Benchmark for RbIn(SeO3)2 (Pnma)

Volume. Calculations give 17.13 Å³/atom with DFT (r2SCAN). Measurements give 16.77 Å³/atom (200 K, diffraction).